DFT results

With DFT-PBEsol, we obtain for MoO4Sn (space group I41md) a volume of 11.8 Å³/atom.
With DFT-PBEsol, we obtain for Mo3V4 (space group I4/mmm) a volume of 13.9 Å³/atom.
Calculations on In8Pb3 (space group C2/m) with PET-OMAD-S (machine-learned potential) (remark: doubtful: it relaxed to a cell whose proportions differ from the given one's by over 8%) yield a volume of 27.0 Å³/atom.
With PET-OMat-S (machine-learned potential), we obtain for O6PdSr2Zr (space group Fm-3m) a volume of 13.3 Å³/atom.
With GFN1-xTB (tight binding), we obtain for Al5As5InN (space group P3m1) a volume of 20.6 Å³/atom.
Calculations on MoNi5 (space group P-62m) (under 15 GPa) with SevenNet-l3i5 (machine-learned potential) yield a volume of 10.8 Å³/atom.
With SevenNet-l3i5 (machine-learned potential), we obtain for C2Sc3Y3 (space group C2) a volume of 22.2 Å³/atom.
With r2SCAN+D3(BJ), we obtain for Br3Eu (space group Cmcm) a volume of 29.7 Å³/atom.
Calculations on AuInSe3Zn (space group P1) with PET-OMAD-S (machine-learned potential) yield a volume of 25.5 Å³/atom.
Calculations on P4S3 (space group R-3m) with r2SCAN+D3(BJ) yield a volume of 17.8 Å³/atom. Experiment gives P4S3 (Pnma) a volume of 24.29 Å³/atom (diffraction).
With r2SCAN+D3(BJ), we obtain for Ga5Al3Se7S (space group P3m1) (at 1 GPa) a volume of 23.5 Å³/atom.
With MACE-MPA-0 (machine-learned potential), we obtain for BaCdSe4Ti (space group P21/m) (ε_biax = +2% in the (100) plane) (remark: doubtful: it relaxed to a cell whose proportions differ from the given one's by over 8%) a volume of 33.4 Å³/atom.